DFT results

We ran r2SCAN meta-GGA on hexagonal diamond (C) and found that its Hill-averaged shear modulus GH is 555.4 GPa, its Young's modulus E in the Hill approximation is 1181 GPa, its C11 is 1246 GPa, its C12 is 93.68 GPa and its C13 is 7.51 GPa. Experimentally, C (diamond, Fd-3m) has a shear modulus of 535 GPa and a Young's modulus of 1000 GPa.
We ran DFT (PBEsol) on cubic ZrBaO3 and found that its Hill-averaged shear modulus GH is 100.3 GPa, its Young's modulus E in the Hill approximation is 249.1 GPa, its C11 is 319.7 GPa, its C12 is 81.46 GPa and its C44 is 89.40 GPa. As measured, it has a shear modulus of 103 GPa (cubic perovskite) and a Young's modulus of 240.5 GPa (polycrystal, 96% dense, 298 K).
We ran GFN1-xTB (tight binding) on wurtzite InP in P63mc and found that its Hill-averaged shear modulus GH is 25.65 GPa, its Young's modulus E in the Hill approximation is 68.31 GPa, its C11 is 103.6 GPa, its C12 is 51.75 GPa, its C13 is 43.17 GPa and its C33 is 126.6 GPa. In the lab, InP (F-43m) shows a shear modulus of 34 GPa and a Young's modulus of 86 GPa.
When BaAl4Si3 in P4/mmm is calculated with PET-MAD-S 1.6 (machine-learned potential), the Hill-averaged shear modulus GH is 20.66 GPa, the Young's modulus E in the Hill approximation is 54.49 GPa, the C11 is 85.26 GPa, the C12 is 44.17 GPa, the C13 is 32.99 GPa and the C33 is 67.33 GPa.
We ran SevenNet-0 (machine-learned potential) on Fe4NbHf in F-43m and found that its Hill-averaged shear modulus GH is 51.25 GPa, its Young's modulus E in the Hill approximation is 138.0 GPa, its C11 is 207.2 GPa, its C12 is 120.9 GPa, its C44 is 57.45 GPa and its Hill-averaged Poisson ratio is 0.346.
When Zn2Ni9Nb in P4/mmm is calculated with PET-OMat-S (machine-learned potential), the Hill-averaged shear modulus GH is 79.21 GPa, the Young's modulus E in the Hill approximation is 207.4 GPa, the C11 is 249.7 GPa, the C12 is 145.9 GPa, the C13 is 151.1 GPa and the C33 is 236.0 GPa.
We ran PET-OMat-S (machine-learned potential) on 2H-AlP and found that its Hill-averaged shear modulus GH is 46.33 GPa, its Young's modulus E in the Hill approximation is 117.2 GPa, its C11 is 150.8 GPa, its C12 is 59.41 GPa, its C13 is 39.01 GPa and its C33 is 171.6 GPa.
When Ta2MgO6 in Cmmm is calculated with SevenNet-0 (machine-learned potential), the Hill-averaged shear modulus GH is 80.48 GPa, the Young's modulus E in the Hill approximation is 208.4 GPa, the relative energy vs. P42/mnm ordering is 42.88 meV atom⁻¹, the Hill-averaged Poisson ratio is 0.295, the speed of sound (longitudinal, polycrystalline) is 6.053 km s⁻¹ and the transverse elastic wave velocity in the polycrystal is 3.265 km s⁻¹.